Simulation summary

PBEsol predicts that tetrarooseveltite (bismuth arsenate) has a computed smallest direct gap of 2.943 eV.
r2SCAN predicts that Rb4MgP2 [R-3m] has a computed smallest direct gap of 0.908 eV.
HSE06 predicts that Si3GeSn2 [I-4m2] (+3% biaxial strain in the (001) plane) has a computed smallest direct gap of 0.389 eV.
r2SCAN+D3(BJ) gives magnesium orthosilicate [No. 36] (at 15 gigapascals) a computed smallest direct gap of 6.500 eV. In experiments on Mg2SiO4 (forsterite, Pnma) at ambient pressure, the band gap is 8.7 eV (300 K, normal-incidence specular reflectance).
MS2 predicts that SrSnSSe [No. 25] has a computed smallest direct gap of 0.443 eV.
HSE06 gives RhAsO4 [No. 65] (remark: doubtful) a computed smallest direct gap of 1.041 eV.
HSE06 predicts that Ga3Al2N5 [I-4m2] (at 2 GPa) has a computed smallest direct gap of 3.879 eV. When Al0.4Ga0.6N (alloy, wurtzite, P63mc) is measured, the band gap is 4.22 eV (film, 295 K, optical transmission).
HSE06 gives Cd2SnS2Te [No. 156] a computed smallest direct gap of 1.049 eV, a directionally averaged hole effective mass (harmonic mean) of 0.344 m₀, an elastic stiffness constant C11 of 20.69 GPa, an elastic stiffness constant C12 of 69.83 GPa, an elastic stiffness constant C13 of 34.13 GPa and an elastic stiffness constant C33 of 61.18 GPa.
B3PW91 predicts that Li2InGaO4 [No. 82] (at 12 gigapascals) has a computed smallest direct gap of 4.391 eV.
PBEsol predicts that LiCNS [No. 160] has a computed smallest direct gap of 4.802 eV.
HSE06 gives ZrTiSn2C4 [No. 156] a computed smallest direct gap of 2.101 eV and a directionally averaged hole effective mass (harmonic mean) of 0.472 m₀.
vdW-DF3-opt1 predicts that Al3InS4Se2 [No. 8] has a computed smallest direct gap of 2.066 eV.
GW (G₀W₀@PBEsol) gives Rb2NaLiZn2Se4 [No. 21] a computed smallest direct gap of 2.791 eV.
r2SCANh predicts that HgZn3SeTe3 [No. 160] (at 1 gigapascals) has a computed smallest direct gap of 0.817 eV.
HISS+SOC gives SeAt [No. 2] a computed smallest direct gap of 1.839 eV.
PBE0@PBE gives SiSn [No. 186] a computed smallest direct gap of 1.361 eV.
HSE06 predicts that BaCuP [P63/mmc] (remark: doubtful) has a computed smallest direct gap of 0.936 eV.
HSE06 predicts that GeSi5 [No. 44] (under uniaxial strain of +3% in the [001] direction) has a computed smallest direct gap of 1.758 eV.
r2SCAN gives Ga4Al2As3P3 [No. 156] a computed smallest direct gap of 1.442 eV.
LDA gives Rb4HClBr2 [P2/m] (-3% uniaxial strain along [001]) a computed smallest direct gap of 3.370 eV.
DD-r2SCANH gives Rb2NaInI4 [No. 10] a computed smallest direct gap of 4.683 eV.
r2SCAN gives NaScAg2Cl6 [No. 146] (+1.5% isotropic strain within the (0001) plane) a computed smallest direct gap of 3.188 eV.
vdW-DF2 gives Ga2TeSe [P-6m2] (remark: doubtful: the k-points may have missed a band edge, or a crossing of bands) a computed smallest direct gap of 0.415 eV. Measurements on GaTe0.5Se0.5 (alloy, monoclinic, C2/m) find a band gap of 1.8 eV (nanostructure, photoluminescence).
TPSSh predicts that Mg4GaNbO8 [F-43m] has a computed smallest direct gap of 4.582 eV.